First-principles data

In4AlN3Sb2 (Imm2) / HSE06 / theoretical band gap: 0.00 eV
orthorhombic Rh2Ni3 intermetallic (Immm), biaxially strained by -0.5% in the (100) plane / PBEsol / theoretical band gap: 0.00 eV
KNaTiF6 (P312), +1% biaxial strain in the (10-10) plane / GW (G0W0 from r²SCAN) / theoretical band gap: 9.91 eV
tetragonal LiCa2NS (P4/mmm) / r2SCAN / theoretical band gap: 1.39 eV
1T-PtS2 (P-3m1), biaxially strained by +1.5% in the (10-10) plane / r²SCAN+D3(BJ) / theoretical band gap: 0.73 eV [expt.: unstrained PtS2 (P-3m1): band gap = 0.95 eV (layer-type structure)]
cubic MgAgNiAl intermetallic (F-43m) / HISS / theoretical band gap: 0.00 eV
monoclinic ordered LiSn0.5Ge0.5Se1.5S0.5 (Cm), biaxially strained by -1.6% in the (100) plane / PBEsol / theoretical band gap: 1.41 eV
ZnPbP2 (I-42d), +3% biaxial strain in the (001) plane, other dimensions held / r²SCAN+rVV10 / theoretical band gap: 0.00 eV
tetragonal HfTiNbGe (hafnium titanium niobium germanide) (P4mm) / r²SCAN+SOC / theoretical band gap: 0.00 eV
cubic CuAg3 intermetallic (Pm-3m) / HSE06 / theoretical band gap: 0.00 eV
rutile SnO2 (P42/mnm) / MS-PBEl / theoretical band gap: 1.23 eV [expt.: band gap = 3.6 eV (n-type)]
tetragonal ordered Ba0.5Ca0.5WO4 (I-4m2), at the lattice parameters of BaSrW2O8 / HSE06 / theoretical band gap: 6.15 eV
tetragonal AuSn2In intermetallic (I-4m2) / HSE06 / theoretical band gap: 0.00 eV
rhombohedral RaSrSTe (R3m), at the lattice parameters of BaSrSTe / DD-PBE0 / theoretical band gap: 2.79 eV
cubic antiperovskite Sr3SnO, biaxially strained by +2.4% in the (001) plane / PBEsol / theoretical band gap: 0.00 eV
Li2Te (P4/nmm) / HSE06 / theoretical band gap: 2.67 eV
monoclinic Cd2HgS2Te (Cm) / HSE06 / theoretical band gap: 0.90 eV
dhcp Pd, -1.6% uniaxial deformation along [11-20] / PBEsol / theoretical band gap: 0.00 eV [expt.: unstrained Pd (Fm-3m): band gap = 0 eV (a metal, no gap)]
Sn2Ta3SbO12 (P1) / HSEsol / theoretical band gap: 2.62 eV
tetragonal InGaAlBN4 (I-4) / PBE0 / theoretical band gap: 3.86 eV
tetragonal CdSnS2 (cadmium tin sulfide) (P4/mmm) / HSE06 / theoretical band gap: 0.00 eV
orthorhombic CaTiO3 (Pnma) / vdW-DF2 / theoretical band gap: 2.29 eV [expt.: band gap = 3.2 eV (powder, 295 K, UV-vis absorption)]
Cd3ZnS4 (R3m) / WC / theoretical band gap: 1.07 eV
ilmenite-type SnTiO3 (R-3) / HISS / theoretical band gap: 2.63 eV [expt.: band gap = 1.82 eV (powder, diffuse reflectance)]
rock-salt InN (Fm-3m), +0.5% uniaxial strain along [111] / r2SCAN / theoretical band gap: 0.38 eV [expt.: unstrained InN (wurtzite, P63mc): band gap = 0.7 eV (298 K, approximate)]
tetragonal Ta2Si (tantalum silicide) (I4/mcm), -1.2% uniaxial deformation along [100] / OFR2 / theoretical band gap: 0.00 eV [expt.: unstrained Ta2Si (I4/mcm): band gap = 0 eV (metallic, no gap)]
orthorhombic Ga3B2As5 (Imm2) / BLYP / theoretical band gap: 0.70 eV
tetragonal NaCaP (sodium calcium phosphide) (P4/nmm) / LDA / theoretical band gap: 1.22 eV
RbInSe (Cmcm), +2% uniaxial strain along [010] / vdW-DF2 (remark: doubtful: the gap is so narrow that the bands may be crossed or inverted) / theoretical band gap: 0.03 eV
hexagonal LaRhP (lanthanum rhodium phosphide) (P-6m2) / rev-vdW-DF2 / theoretical band gap: 0.00 eV [expt.: LaRhP (I41md): band gap = 0 eV (a metal, no gap)]
tetragonal InAl2N3 (indium aluminum nitride) (I-4m2), pressurized to 5 GPa / PBEsol / theoretical band gap: 1.85 eV
Cd6S2Te3Se (P1), on the lattice of Hg6S2Te3Se / EV93 / theoretical band gap: 1.15 eV